Simulation summary

[r2SCAN+D3(BJ)] FeCl₂F₆ (space group R3̄): mean atomic volume = 15 Å3/atom
[HSE] cubic antiperovskite Ca3GeO (space group Pm-3m), at 3 GPa: calculated smallest valence-to-conduction band gap at the same k-point = 0.464 eV, median photon energy hν for optical transitions = 3.225 eV; vs observed: Ca3GeO (Imma) at ambient pressure: band gap 0.8 eV (powder, diffuse reflectance)
[r²SCAN] Y2ZrIr3 (space group P4/mmm), -1% biaxial strain in the (001) plane: mean in-plane stress (negative in compression) = -2.686 GPa
[DD-RSH-CAM] ZrTi3O8 (space group Pm), -1.2% uniaxial strain along [010]: calculated smallest valence-to-conduction band gap at the same k-point = 5.358 eV
[HISS+SOC] NaGaSTe (space group Ima2), P = 4.5 GPa: electron effective mass m* = 0.29 m₀
[HSE] BaAg₂InSe₄ (space group I4̄2m): mean atomic volume = 28 Å3/atom
[r²SCAN] Sc₆IrCo₅ (space group Cmmm) (remark: doubtful): formation energy from the elements = -0.5 eV per atom
[GGA-PBEsol] NaTi₂Cl₆ (space group P3̄1m) (remark: doubtful: it relaxed to a cell whose proportions differ from the given one's by over 8%): total magnetic moment per atom = 0.3 μ_B/atom
[HSE] BaSr3Zr4O12 (space group P-42m), +0.5% biaxial strain in the (001) plane: calculated band-gap energy = 5.1 eV
[r2SCAN+rVV10] ordered CuS₀.₅Te₀.₅ (space group I4̄2d): mean atomic volume = 20 Å3/atom
[rVV10] C20H12F2N4O4 (space group Cc): average F-site bond length (first coordination sphere) = 1.374 Å
[GGA-PBEsol] ordered Rb₁.₅K₀.₅CdPb (space group Pm) (remark: without LO-TO splitting): ω_max(Γ) = 161 1/cm
[BLYP] NaMgSbCl₆ (space group P312): mean atomic volume = 27 Å3/atom
[HSE06+D3] H₂InCl₅ (space group P1): calculated band-gap energy = 5.1 eV
[HSE] Rh2Al3 (space group I4/mmm) (remark: doubtful: it includes the strain energy of another functional's geometry): formation energy from the elements = -1.1 eV per atom
[LDA] Ta₇In (space group Cmmm), P = 6 GPa: density of states within about 0.2 eV of the Fermi energy = 0.772 states/eV per atom
[HSE] Zr₂CrAu (space group P4/mmm) (remark: doubtful: it includes the strain energy of another functional's geometry): formation energy from the elements = 0.0 eV per atom
[r2SCAN+D3(BJ)] C₈H₁₄O₄ (space group P1), P = 1 GPa (remark: doubtful): electron effective mass m* = 5.91 m₀
[vdW-DF-C09] ordered AlAs₀.₂₅Sb₀.₇₅ (space group I4̄2m): electron effective mass m* = 0.18 m₀
[r²SCAN] CaScS2 (space group R-3m): formation energy from the elements = -2.3 eV per atom
[r²SCAN] InRuNi₂C (space group P4/mmm): volumetric mass density = 9.471 g/cc, mean nearest-neighbour distance = 2.119 Å, lattice constant a = 3.898 Å, lattice constant c = 3.985 Å, In-site bond length averaged over the 12 nearest neighbours = 2.777 Å
[PET-OMat-S (machine-learned potential)] magnesioferrite (MgFe₂O₄) (remark: not the ground state): mean atomic volume = 11 Å3/atom; vs observed: volume 10.43 Å³/atom (diffraction)
[GGA-PBEsol] ordered GeSe₀.₅Te₀.₅, 2D slab: calculated band-gap energy = 0.6 eV
[LDA] BeHgGe₂P₄ (space group I4̄) (remark: doubtful: it includes the strain energy of another functional's geometry): formation energy from the elements = -0.1 eV per atom
[GGA-PBEsol] CuGeO₃ (space group P2₁/c): density of states within about 0.4 eV of the Fermi energy = 0.452 states/eV per atom
[rVV10] TiZr3S4Se4 (space group P3m1), on the lattice of TiW3S4Se4: density of states within about 0.4 eV of the Fermi energy = 0.576 states/eV per atom
[GGA-PBEsol] KCdCrBr₆ (space group P312): calculated band-gap energy = 1.6 eV
[HSE] Sn₄ZnSe₂Te₃ (space group R3m): calculated band-gap energy = 0.4 eV
[HSE12s] ordered Mg₀.₂₅Cd₀.₇₅O (space group Pmmm), biaxially strained by +3% in the (001) plane: calculated band-gap energy = 1.5 eV
[rSCAN] TiMo3S2Te6 (space group P3m1), at 4.5 GPa: density of states within about 0.4 eV of the Fermi energy = 0.309 states/eV per atom
[PET-OMat-S+D3(BJ) (machine-learned potential)] GaAl2PAs2 (space group Imm2), -3% biaxial strain in the (100) plane: mean atomic volume = 21 Å3/atom
[PBEsol+D3(BJ)] C18H16N2O4 (space group P-1), at 4.5 GPa (remark: doubtful): reciprocal of the direction-averaged inverse hole effective mass = 3.876 m₀